DFT results

Task: estimate the GGA-PBEsol result for MoZrN2 (P4/mmm) (remark: without LO-TO splitting).
Answer: highest Γ-point phonon frequency 515 1/cm

Q: What does GGA-PBEsol give for CdHgSe2 (P-4m2) (-4.5% biaxial strain in the (001) plane) (remark: without LO-TO splitting)?
A: The highest Γ-point phonon frequency is 181 1/cm.

Task: estimate the MACE-MPA-0 (machine-learned potential) result for Ba2ZrPbO6 (P4/mmm) (remark: without LO-TO splitting).
Answer: highest Γ-point phonon frequency 634 1/cm

Q: What does SevenNet-0 (machine-learned potential) give for BiHgMg (F-43m) (remark: without LO-TO splitting)?
A: The highest Γ-point phonon frequency is 113 1/cm.

Q: What does rigid-ion Morse (force field) give for O6SnSr2Zr (Amm2) (remark: doubtful; without LO-TO splitting)?
A: The highest Γ-point phonon frequency is 918 1/cm.

Q: What does GGA-PBE give for RuNiSi2 (P4/mmm) (at 1.5 GPa) (remark: without LO-TO splitting)?
A: The highest Γ-point phonon frequency is 437 1/cm.

Q: What does GGA-PBE give for C2CrTi (R-3m) (remark: without LO-TO splitting)?
A: The highest Γ-point phonon frequency is 725 1/cm.

Task: estimate the GFN1-xTB (tight binding) result for ordered Sn0.25Si0.75 (P3m1) (remark: without LO-TO splitting).
Answer: highest Γ-point phonon frequency 448 1/cm

Task: estimate the PBE+D3(BJ) result for 1T-PtSe2 (P-3m1) (-1% biaxial strain in the (0001) plane) (remark: without LO-TO splitting).
Answer: highest Γ-point phonon frequency 219 1/cm

Q: What does r²SCAN give for BaClSbSr (P4/mmm) (remark: without LO-TO splitting)?
A: The highest Γ-point phonon frequency is 127 1/cm.

Q: What does r2SCAN+rVV10 give for ordered In0.5Ga0.5S (P-3m1) (remark: without LO-TO splitting)?
A: The highest Γ-point phonon frequency is 332 1/cm.

Task: estimate the LDA result for trigonal tellurium (+1.5% shear deformation between [1-100] and [11-20]) (remark: without LO-TO splitting).
Answer: highest Γ-point phonon frequency 125 1/cm
As measured, unstrained Te (P3221) has a highest zone-centre phonon of 142 cm⁻¹ (Raman).

Task: estimate the GGA-PBEsol result for Li2MgSn (Fm-3m) (lattice parameters set to Li2MgPb values) (remark: without LO-TO splitting).
Answer: highest Γ-point phonon frequency 336 1/cm

Q: What does LDA give for ClPW (P-6m2) (remark: without LO-TO splitting)?
A: The highest Γ-point phonon frequency is 351 1/cm.

Q: What does GGA-PBE give for InAl5N6 (R32) (remark: without LO-TO splitting)?
A: The highest Γ-point phonon frequency is 786 1/cm.

Q: What does PET-OMat-S (machine-learned potential) give for tetragonal tungsten silicide (-1.5% biaxial (001) strain at constant perpendicular cell length) (remark: without LO-TO splitting)?
A: The highest Γ-point phonon frequency is 439 1/cm.
In experiments on WSi2 (I4/mmm), the highest zone-centre phonon is 450 cm⁻¹ (film, Raman scattering).

Q: What does PBEsol+D3 give for hexagonal zinc(II) selenide (-2.4% equibiaxial strain in (10-10)) (remark: without LO-TO splitting)?
A: The highest Γ-point phonon frequency is 246 1/cm.
In experiments on unstrained ZnSe (zinc blende, F-43m), the highest zone-centre phonon is 205 cm⁻¹ (powder, 300 K, Raman scattering).

Task: estimate the GGA-PBEsol result for wurtzite cadmium(II) sulfide (+2% equibiaxial strain in (10-10)) (remark: without LO-TO splitting).
Answer: highest Γ-point phonon frequency 287 1/cm
Measurements on CdS (F-43m) find a highest zone-centre phonon of 246 cm⁻¹ (film, 4.1 nm, 100 K, in situ resonant Raman).

Task: estimate the GGA-PBEsol result for wurtzite MgSe (P63mc) (+3.6% shear strain between [0001] and [11-20]) (remark: without LO-TO splitting).
Answer: highest Γ-point phonon frequency 289 1/cm

Q: What does SevenNet-0+D3(BJ) (machine-learned potential) give for LiBaGaF6 (P-31c) (remark: without LO-TO splitting)?
A: The highest Γ-point phonon frequency is 530 1/cm.

Q: What does PET-OMAD-S (machine-learned potential) give for ScBAlN3 (P3m1) (remark: without LO-TO splitting)?
A: The highest Γ-point phonon frequency is 1030 1/cm.

Task: estimate the GGA-PBE result for Br3HgRb (Pm-3m) (remark: without LO-TO splitting).
Answer: highest Γ-point phonon frequency 134 1/cm

Q: What does GGA-PBE give for alpha-quartz silicon dioxide (-0.5% equibiaxial strain in (0001)) (remark: without LO-TO splitting)?
A: The highest Γ-point phonon frequency is 1136 1/cm.
When unstrained SiO2 (P3221) is measured, the highest zone-centre phonon is 1157 cm⁻¹ (1.5 K, infrared reflectivity fit).

Q: What does MACE-MPA-0+D3(BJ) (machine-learned potential) give for ordered ZnSn0.5Ge0.5O3 (R3) (remark: without LO-TO splitting)?
A: The highest Γ-point phonon frequency is 685 1/cm.

Q: What does GGA-PBEsol give for InAg3Li4S4 (P-43m) (remark: without LO-TO splitting)?
A: The highest Γ-point phonon frequency is 362 1/cm.

Q: What does rigid-ion Morse (force field) give for MgZn3O4 (P3m1) (+1.2% biaxial strain in the (11-20) plane) (remark: without LO-TO splitting)?
A: The highest Γ-point phonon frequency is 672 1/cm.

Task: estimate the PET-OMat-S (machine-learned potential) result for BN2Sc (P-6m2) (remark: without LO-TO splitting).
Answer: highest Γ-point phonon frequency 846 1/cm

Task: estimate the MACE-MPA-0 (machine-learned potential) result for CuIrNi (P3m1) (remark: without LO-TO splitting).
Answer: highest Γ-point phonon frequency 239 1/cm

Task: estimate the MACE-MPA-0 (machine-learned potential) result for Co2Fe2TiY (Imm2) (remark: without LO-TO splitting).
Answer: highest Γ-point phonon frequency 277 1/cm

Q: What does EAM (force field) give for PdPt2Ti (P4mm) (remark: without LO-TO splitting)?
A: The highest Γ-point phonon frequency is 242 1/cm.

Q: What does MACE-MPA-0 (machine-learned potential) give for Al4BiP2Sb (Pmm2) (under uniaxial strain of +2.4% in the [010] direction, other dimensions fixed) (remark: without LO-TO splitting)?
A: The highest Γ-point phonon frequency is 346 1/cm.

Q: What does GGA-PBEsol give for a sheet of MoSeTe (+3% biaxial strain in its plane) (remark: without LO-TO splitting)?
A: The highest Γ-point phonon frequency is 318 1/cm.